NHCl (P-1) was studied in r²SCAN+rVV10, where its volume equals 16.4 A^3/atom.
Within DFT (r2SCAN), orthorhombic Ni2LaAsN (Cmcm) is found to have a volume of 14.6 A^3/atom.
cubic RuCsBr6 (F-43m) was studied in DFT (r2SCAN), where its volumetric mass density equals 3.91 g/cc and its cohesive energy Ec equals 2.64 eV atom⁻¹.
Within hybrid DFT (HSE06), monoclinic PaLuRa2O6 (C2/m) is found to have a theoretical band gap Eg of 5.35 eV.
Within DFT (r2SCAN), rhombohedral W5TiC6 (R-3m) is found to have a volumetric mass density of 13.93 g/cc, a cohesive energy Ec of 7.79 eV atom⁻¹ and a DOS(EF) of 0.17 per eV per atom.
monoclinic LuO3H3 (Cc) was studied in r²SCAN+D4, where its volume equals 9.3 A^3/atom.
Within hybrid DFT (HSE06), orthorhombic LiBeSO4F (C2221) is found to have a volume of 11.8 A^3/atom.
α-Fe2O3 (R-3c) was studied in DFT (r2SCAN), where its highest magnetic moment on any atom equals 3.70 Bohr magnetons, its saturation magnetization equals 0.00 T and its energy gain of the FM state over the most stable alternative spin configuration equals -397.9 meV per magnetic atom. As measured, Fe2O3 (R-3c) has an ordered moment of 4.6 μB (for Fe) and a saturation magnetisation of 0.00327 T (hematite (α), weak ferromagnetism).
Within HSEsol, orthorhombic BiMg2O6P (Cmcm) is found to have a formation energy of -2.44 eV atom⁻¹.
MnSeO3 (P-31m) was studied in r²SCAN+U, where its theoretical band gap Eg equals 3.23 eV.
hexagonal Y(OH)3 (P63/m) was studied in DFT (r2SCAN), where its optical dielectric constant calculated with r2SCAN equals 3.15.
cubic GaLaGe (P213) was studied in DFT (r2SCAN), where its volume equals 25.0 A^3/atom.
Within hybrid DFT (HSE06), ZrI3 (Cmcm) is found to have a theoretical minimum vertical gap between the valence and conduction bands of 1.06 eV.
Within hybrid DFT (HSE06), orthorhombic MgCaSr2Si2 (Pccm) is found to have a theoretical minimum vertical gap between the valence and conduction bands of 0.88 eV.
Within DFT (r2SCAN), hexagonal Pt2YB (P6222) is found to have a volume of 16.3 A^3/atom.
Within hybrid DFT (HSE06), triclinic WVNaO6 (P-1) is found to have a theoretical band gap Eg of 4.52 eV.
Within r²SCAN+rVV10, orthorhombic HfScTlS4 (Cmc21) is found to have a net magnetization of 0.00 μB/atom.
Within DFT (r2SCAN), tetragonal ReThSi3 (I4mm) is found to have a volume of 18.4 A^3/atom.
Within a learned potential, on a structure that the potential relaxed and DFT didn't, NaAgF4 (C2/m) is found to have a MLIP-relaxed volume (no DFT relaxation) of 13.35 A^3/atom, a formation energy from a machine-learning potential on its own relaxed structure without DFT relaxation of -1.707 eV atom⁻¹ and a ΔE_MLIP vs. competing phases (MLIP-relaxed, not DFT-relaxed) of 18 meV atom⁻¹. As measured, NaAgF4 (I4/mcm) has a volume of 13.50 Å³/atom (diffraction).
Within DFT (r2SCAN), orthorhombic Fe2VB2 (Cmmm) is found to have a volumetric mass density of 6.72 g/cc, a cohesive energy Ec of 5.70 eV atom⁻¹ and a DOS(EF) of 0.536 per eV per atom.
Within hybrid DFT (HSE06), rhombohedral AlFe4VTi2 (R-3m) is found to have a theoretical minimum vertical gap between the valence and conduction bands of 0.47 eV.
Within PBE force theorem, orthorhombic Co4Fe7Si5 (Amm2) (transition: Curie) is found to have a Weiss constant θ from force-theorem Jij of 1006 K, a magnon bandwidth W (force theorem) of 666 meV and a Dsw (magnetic force theorem) of 525 meV Å².
monoclinic MnNiTl2Br6 (P21/c) was studied in r²SCAN+U+rVV10, where its formation energy equals -0.93 eV atom⁻¹.
trigonal Fe2MnCr (P-3m1) (nonmagnetic calculation) was studied in DFT-PBE, where its volume equals 10.7 A^3/atom.